Computed values

Crystal; Space group; Functional; Remark; Volume [Å³ per atom]; expt.
trigonal RhNi2Te6; #162; SevenNet-0 (machine-learned potential); -; 24; -
Mg3Y3PtPd2; P-62m; PET-OMat-S (machine-learned potential); -; 22; -
Mn6InGa3Al2; Cm; DFT-PBEsol; -; 13; -
orthorhombic SrGa2Te4; #66; vdW-DF3-opt2; -; 33; volume = 32.54 Å³/atom (diffraction)
orthorhombic MgScGa; #62; DFT-r2SCAN; -; 20; -
monoclinic InSc2AlO6; #8; MACE-MPA-0 (machine-learned potential); -; 12; -
orthorhombic La3Mn2N5; #71; DFT-PBEsol; not the ground state; 14; -
Hf2Ti2N; Cmmm; r²SCAN+rVV10+SOC; -; 16; -